Simulation summary

crystal & symmetry & case & measured & method & result \\
\hline
monoclinic Li₂Mo₆P₃Cl₃ & Pm, monoclinic & - & - & PBE+D3(BJ) & lattice constant a 7.998 Å; lattice constant b 4.383 Å; lattice constant c 8.171 Å \\
BaZnOS & Cmcm & La substituting for Ba, 1 in 8 & undoped BaZnOS (Cmcm): band gap 3.9 eV (powder, diffuse reflectance) & GGA-PBEsol & calculated widest gap near the Fermi level 2.032 eV; calculated gap between filled and empty levels 0.000 eV \\
Ni2B & I4/mcm & - & - & GGA-PBEsol & density of states within about 0.2 eV of the Fermi level 0.602 states/eV per atom \\
orthorhombic dicalcium cuprate & Immm, orthorhombic & - & - & GGA-PBEsol & energy of formation -2.28 eV/atom \\